Simulation summary

Q: What does DFT-r2SCAN give for Mo2GeSi3 (Amm2) (+0.8% uniaxial strain along [100])?
A: The cell length a is 4.608 Å, the unit-cell parameter b is 4.571 Å, the lattice constant c is 7.903 Å, the volumetric mass density is 6.957 g/cm³, the mean NN distance is 2.599 Å and the minimum first-shell distance around Mo is 2.605 Å.

Task: estimate the DFT-PBE result for B6P (boron subphosphide) (R-3m).
Answer: cell length a 5.994 Å, lattice constant c 11.85 Å, volumetric mass density 2.589 g/cm³ and mean NN distance 1.769 Å
Experiment gives it a = 5.984, c = 11.85 Å (rhombohedral, hexagonal axes) and a density of 2.6 g/cm³ (rhombohedral).

Task: estimate the DFT-PBEsol result for AlI3O9 (P63).
Answer: cell length a 8.931 Å, lattice constant c 5.169 Å, volumetric mass density 5.132 g/cm³ and mean NN distance 1.840 Å

Q: What does DFT-PBEsol give for VTi2CN2 (C2/m) ((100) biaxial strain, ε = -1.5%)?
A: The cell length a is 5.170 Å, the unit-cell parameter b is 8.735 Å, the lattice constant c is 5.061 Å, the volumetric mass density is 5.737 g/cm³, the mean NN distance is 2.048 Å and the minimum first-shell distance around Ti is 2.069 Å.

Q: What does DFT-r2SCAN give for GeSi2O6 (C2) ((001) biaxial strain, ε = -1%)?
A: The cell length a is 8.564 Å, the unit-cell parameter b is 4.854 Å, the lattice constant c is 5.515 Å, the volumetric mass density is 3.256 g/cm³, the mean NN distance is 1.630 Å and the minimum first-shell distance around Si is 1.614 Å.

Task: estimate the DFT-PBE result for ordered Mg0.5Zn0.5O (R-3m).
Answer: cell length a 3.042 Å, lattice constant c 14.81 Å, volumetric mass density 5.108 g/cm³ and mean NN distance 2.135 Å

Task: estimate the PBE+U result for SrFe2Nb2O9 (strontium iron niobium oxide) (Aea2).
Answer: cell length a 5.559 Å, unit-cell parameter b 26.21 Å and lattice constant c 5.566 Å

Q: What does DFT-PBEsol give for B6O (R-3m) (-0.8% uniaxial strain along [1-100])?
A: The cell length a is 5.341 Å, the lattice constant c is 12.27 Å, the volumetric mass density is 2.645 g/cm³, the mean NN distance is 1.571 Å, the minimum first-shell distance around O is 1.480 Å and the longest O–X distance (X = first-shell neighbor) is 1.485 Å.
Measurements on unstrained B6O (B4C type, R-3m) find a density of 2.64 g/cm³ (powder). Measurements on unstrained B6O (R-3m) find a = 5.367, c = 12.325 Å.

Q: What does DFT (LDA) give for Zn3Cd2S3Se2 (R3m)?
A: The cell length a is 3.950 Å, the lattice constant c is 48.83 Å, the volumetric mass density is 5.098 g/cm³, the mean NN distance is 2.398 Å, the minimum first-shell distance around Zn is 2.285 Å and the longest Zn–X distance (X = first-shell neighbor) is 2.420 Å.

Q: What does DFT-PBE give for NbVZn6 intermetallic (P4/mmm)?
A: The cell length a is 3.884 Å, the lattice constant c is 7.731 Å, the volumetric mass density is 7.635 g/cm³, the mean NN distance is 2.711 Å, the minimum first-shell distance around V is 2.699 Å and the longest V–X distance (X = first-shell neighbor) is 2.746 Å.

Task: estimate the DFT-PBE result for ordered Hf0.5Ti0.5B (P21/m) ((001) biaxial strain, ε = +0.5%).
Answer: cell length a 4.788 Å, unit-cell parameter b 3.163 Å, lattice constant c 6.355 Å, volumetric mass density 8.559 g/cm³, mean NN distance 2.146 Å and minimum first-shell distance around B 1.857 Å

Q: What does DFT-PBEsol give for tetragonal perovskite PTO?
A: The cell length a is 3.869 Å, the lattice constant c is 4.201 Å, the volumetric mass density is 8.002 g/cm³ and the mean NN distance is 1.996 Å.
When it is measured, a = 3.902, c = 4.143 Å (tetragonal perovskite) and the density is 7.9 g/cm³ (single crystal).

Q: What does DFT-r2SCAN give for AuAg9In2 (Cmmm) (-1.6% uniaxial strain along [100])?
A: The cell length a is 5.735 Å, the unit-cell parameter b is 17.72 Å, the lattice constant c is 4.235 Å, the volumetric mass density is 10.78 g/cm³, the mean NN distance is 2.860 Å and the minimum first-shell distance around In is 2.868 Å.

Q: What does DFT-PBE give for TiSi (titanium monosilicide) (Cmmm)?
A: The cell length a is 3.641 Å, the unit-cell parameter b is 4.220 Å, the lattice constant c is 3.802 Å, the volumetric mass density is 4.318 g/cm³, the mean NN distance is 2.632 Å and the minimum first-shell distance around Si is 2.632 Å.
Experimentally, TiSi (orthorhombic, Pnma) has a density of 4.32 g/cm³ (theoretical density).

Task: estimate the PBE+U result for NaBe4VO7 (sodium beryllium vanadium oxide) (P63mc).
Answer: cell length a 5.384 Å and lattice constant c 8.780 Å

Q: What does DFT-PBE give for Ag2ZnPbS4 (I-42m)?
A: The cell length a is 5.696 Å, the lattice constant c is 12.01 Å, the volumetric mass density is 5.255 g/cm³, the mean NN distance is 2.445 Å, the minimum first-shell distance around S is 2.375 Å and the longest S–X distance (X = first-shell neighbor) is 2.607 Å.

Task: estimate the DFT-PBEsol result for zeta-Fe2N-type ditungsten carbide (uniaxial strain ∥ [001]: +1.6%).
Answer: cell length a 4.676 Å, unit-cell parameter b 6.034 Å, lattice constant c 5.266 Å, volumetric mass density 16.97 g/cm³, mean NN distance 2.100 Å and minimum first-shell distance around C 2.100 Å
When W2C (Pbcn) is measured, a = 4.719, b = 6.017, c = 5.181 Å (single crystal, single-crystal X-ray diffraction, on the paper's own axes). When unstrained W2C (hexagonal (L'3), P63/mmc) is measured, the density is 17.34 g/cm³ (X-ray density).

Task: estimate the DFT-PBEsol result for W2MoSi6 (tungsten molybdenum silicide) (C222) (uniaxial strain ∥ [100]: +1.5%).
Answer: cell length a 4.645 Å, unit-cell parameter b 7.923 Å, lattice constant c 6.565 Å, volumetric mass density 8.690 g/cm³, mean NN distance 2.555 Å and minimum first-shell distance around Mo 2.564 Å

Q: What does DFT-r2SCAN give for Pb2Cd3ZnSe6 (P4/mmm) (at 0.5 GPa)?
A: The cell length a is 4.153 Å, the lattice constant c is 17.00 Å, the volumetric mass density is 7.311 g/cm³, the mean NN distance is 2.763 Å, the minimum first-shell distance around Pb is 2.937 Å and the longest Pb–X distance (X = first-shell neighbor) is 3.007 Å.

Q: What does DFT-PBEsol give for monoclinic silver carbonate ((100) biaxial strain, ε = +1.5%)?
A: The cell length a is 3.101 Å, the unit-cell parameter b is 9.728 Å, the lattice constant c is 5.023 Å, the volumetric mass density is 6.096 g/cm³, the mean NN distance is 1.590 Å and the minimum first-shell distance around Ag is 2.186 Å.
Experiment gives Ag2CO3 (P21/m) a = 4.852, b = 9.553, c = 3.255 Å (diffraction structure refinement, on the paper's own axes). Experiment gives unstrained Ag2CO3 (P21/m) a density of 6.08 g/cm³ (298 K).

Q: What does PBE+D3(BJ) give for HfPt2Se6 (hafnium platinum selenide) (P-3m1) (uniaxial strain ∥ [1-100]: -1%)?
A: The cell length a is 3.711 Å, the lattice constant c is 16.09 Å, the volumetric mass density is 8.967 g/cm³, the mean NN distance is 2.561 Å, the minimum first-shell distance around Hf is 2.667 Å and the longest Hf–X distance (X = first-shell neighbor) is 2.675 Å.

Task: estimate the DFT-PBE result for a sheet of PtSe2 (platinum diselenide).
Answer: cell length a 3.747 Å, mean NN distance 2.528 Å and geometric thickness (center to center of the outermost atoms) 2.617 Å

Task: estimate the DFT-PBEsol result for In3GaAl2Sb6 (indium gallium aluminum antimonide) (Cm) (uniaxial strain ∥ [100]: +2.4%).
Answer: cell length a 15.22 Å, unit-cell parameter b 4.473 Å, lattice constant c 12.60 Å, volumetric mass density 5.152 g/cm³, mean NN distance 2.718 Å and minimum first-shell distance around In 2.787 Å

Task: estimate the DFT-PBEsol result for ordered Sn0.5Si0.5O2 (C2) (uniaxial strain ∥ [010]: -0.8%).
Answer: cell length a 5.263 Å, unit-cell parameter b 9.236 Å, lattice constant c 8.932 Å, volumetric mass density 3.225 g/cm³, mean NN distance 1.700 Å and minimum first-shell distance around Sn 1.916 Å

Task: estimate the DFT-PBEsol result for hexagonal diamond silicon.
Answer: cell length a 3.824 Å, lattice constant c 6.323 Å, volumetric mass density 2.330 g/cm³, mean NN distance 2.347 Å, minimum first-shell distance around Si 2.347 Å and longest Si–X distance (X = first-shell neighbor) 2.365 Å
Experiment gives it a = 3.8, c = 6.28 Å (Si(IV), hexagonal hP4, 293 K, metastable phase). Experiment gives Si (Fd-3m) a density of 2.35 g/cm³ (298 K).

Task: estimate the PBE+D3(BJ) result for Bi2Pd (I4/mmm) (-3.6% uniaxial strain along [110]).
Answer: cell length a 3.339 Å, lattice constant c 12.87 Å, volumetric mass density 12.15 g/cm³, mean NN distance 2.918 Å, minimum first-shell distance around Bi 2.918 Å and longest Bi–X distance (X = first-shell neighbor) 3.014 Å
Measurements on unstrained Bi2Pd (I4/mmm) find a = 3.37, c = 12.96 Å (powder X-ray diffraction). Measurements on unstrained Bi2Pd (β, I4/mmm) find a density of 11.87 g/cm³ (X-ray density).

Q: What does DFT-PBE give for ZnZr2NiIn (Cmmm)?
A: The cell length a is 10.27 Å, the unit-cell parameter b is 10.39 Å, the lattice constant c is 3.457 Å, the volumetric mass density is 7.586 g/cm³, the mean NN distance is 2.636 Å and the minimum first-shell distance around Zr is 2.600 Å.

Task: estimate the DFT-PBEsol result for Ni2Pd2SiGe3 (Pm) ((001) biaxial strain, ε = -1%).
Answer: cell length a 5.422 Å, unit-cell parameter b 3.424 Å, lattice constant c 6.050 Å, volumetric mass density 8.520 g/cm³, mean NN distance 2.368 Å and minimum first-shell distance around Pd 2.369 Å

Q: What does DFT-PBE give for Sr2TiNbO6 (strontium titanium niobium oxide) (P4/mmm)?
A: The cell length a is 4.005 Å, the lattice constant c is 8.002 Å, the volumetric mass density is 5.330 g/cm³ and the mean NN distance is 2.147 Å.

Task: estimate the DFT-r2SCAN result for ordered Ta0.2Nb0.8N (Amm2) ((001) biaxial strain, ε = -0.8%).
Answer: cell length a 2.856 Å, unit-cell parameter b 2.927 Å, lattice constant c 25.68 Å, volumetric mass density 9.633 g/cm³, mean NN distance 2.215 Å and minimum first-shell distance around N 2.206 Å

Q: What does DFT-PBEsol give for Ga2InP2As (P3m1) (at 6 GPa)?
A: The cell length a is 3.890 Å, the lattice constant c is 9.658 Å, the volumetric mass density is 5.133 g/cm³ and the mean NN distance is 2.364 Å.

Task: estimate the DFT-r2SCAN result for Nb5Hf3C2N6 (Amm2) ((001) biaxial strain, ε = +1%).
Answer: cell length a 4.469 Å, unit-cell parameter b 6.481 Å, lattice constant c 12.57 Å, volumetric mass density 10.11 g/cm³, mean NN distance 2.203 Å and minimum first-shell distance around N 2.187 Å